{"formula": "Li3BO3", "sg": "P21/c", "xc": "RPBE", "static dielectric constant κ": 7.8, "observed": "static permittivity = 5 (ceramic, microwave frequency, sintered at 600 C)"}
{"formula": "MgCu2 Laves phase", "xc": "vdW-DF3-opt2", "E_form [eV/atom]": -0.14, "observed": "formation enthalpy = -33.55 kJ/mol, or -0.1159 eV/atom (298 K)"}
{"formula": "tetragonal SrMg3SiN4", "sg": "I41/a, tetragonal", "case": "using the r²SCAN-relaxed structure", "xc": "G₀W₀@HSE06", "theoretical smallest direct band-gap energy Eg,dir [eV]": 4.95}
{"formula": "1T-stannic selenide", "sg": "P-3m1, trigonal", "xc": "B3LYP", "remark": "it relaxed far from the starting structure", "cell length a [Å]": 3.909, "lattice constant c [Å]": 10.853, "observed": "a = 3.83 Å (CdI2-type layered, single crystal, HRTEM)"}
{"formula": "monoclinic chromic chloride", "case": "at the r2SCAN+U+rVV10 geometry", "xc": "LC-ωPBE", "theoretical E_gap [eV]": 9.33, "observed": "optical gap = 3.1 eV (monoclinic layered, optical transmission)"}
{"formula": "CoPt3", "sg": "Pm-3m", "xc": "vdW-DF3-opt2", "B0 [GPa]": 240}
{"formula": "alpha-trilithium nitride", "case": "using the r²SCAN-relaxed structure", "xc": "PBE0", "theoretical E_gap [eV]": 2.67, "observed": "band gap = 2.2 eV (300 K)"}
{"formula": "LiGaO2", "sg": "Pna21", "xc": "AM05", "B0 [GPa]": 86}
{"formula": "zinc-blende gallium mononitride", "sg": "F-43m, cubic", "xc": "r2SCANh", "theoretical smallest direct band-gap energy Eg,dir [eV]": 2.93, "observed": "band gap = 3.23 eV (zincblende, 298 K)"}
{"formula": "hexagonal chromium gallium carbide", "sg": "P63/mmc, hexagonal", "xc": "BEEF-vdW", "mean atomic volume [Å³ per atom]": 11.4}
{"formula": "cubic perovskite barium zirconium oxide", "xc": "PBE+D3", "high-frequency dielectric constant": 4.86, "observed": "electronic permittivity = 4"}
{"formula": "tetragonal silver indium ditelluride", "sg": "I-42d, tetragonal", "xc": "PBE0", "E_form [eV/atom]": -0.43, "observed": "formation enthalpy = -115.1 kJ/mol, or -0.2982 eV/atom (powder, 298 K, solid-state EMF at 420-489 K)"}
{"formula": "alpha-cobaltous iodide", "case": "at the r2SCAN+U+rVV10 geometry", "xc": "G₀W₀@r2SCAN with spin-orbit coupling", "theoretical E_gap [eV]": 2.20}
{"formula": "AlO(OH)", "sg": "Pmn21", "xc": "r²SCAN", "atomisation energy per atom [eV/atom]": 5.37}
{"formula": "trigonal Mn4Nb2O9", "sg": "P-3c1, trigonal", "xc": "revPBE", "remark": "in its own antiferromagnetic order", "total magnetic moment per atom [Bohr magnetons per atom]": 0.00}
{"formula": "tetragonal NaAlGe", "sg": "P4/nmm, tetragonal", "xc": "revPBE", "cell length a [Å]": 4.220, "lattice constant c [Å]": 7.535, "observed": "a = 4.164, c = 7.427 Å (diffraction)"}
{"formula": "alpha-manganous sulfate", "xc": "r2SCAN0", "spin magnetic moment of Mn [μ_B]": 4.28, "observed": "ordered moment = 4.8 μB (for Mn, 4.2 K, neutron powder diffraction)"}
{"formula": "orthorhombic strontium dihydride", "xc": "optB88-vdW", "cell length a [Å]": 6.315, "unit-cell edge length b [Å]": 3.824, "lattice constant c [Å]": 7.285, "observed": "a = 6.382, b = 3.874, c = 7.322 Å (powder X-ray diffraction, on the paper's own axes)"}
{"formula": "half-Heusler titanium cobalt antimonide", "sg": "F-43m, cubic", "xc": "r2SCAN+D3", "spin magnetic moment of Ti [μ_B]": 0.00, "spin magnetic moment of Co [μ_B]": 0.00}
{"formula": "natrotantite (Na2Ta4O11)", "xc": "PBE0", "mean atomic volume [Å³ per atom]": 12.0, "observed": "volume = 11.99 Å³/atom (diffraction)"}
{"formula": "La5Ge3", "sg": "P63/mcm", "xc": "optB86b-vdW", "total magnetic moment per atom [Bohr magnetons per atom]": 0.00}
{"formula": "tetragonal Zr2Ga", "sg": "I4/mcm, tetragonal", "xc": "LAK", "cell length a [Å]": 6.820, "lattice constant c [Å]": 5.544, "observed": "a = 6.708, c = 5.437 Å (diffraction)"}
{"formula": "monoclinic zinc tungsten oxide", "sg": "P2/c, monoclinic", "xc": "PBE+D3", "remark": "the highest of several in any direction", "ωLO(Γ) [cm-1]": 869}
{"formula": "rutile-type cobaltous fluoride", "xc": "LAK", "B0 [GPa]": 117, "observed": "bulk modulus = 108.7 GPa"}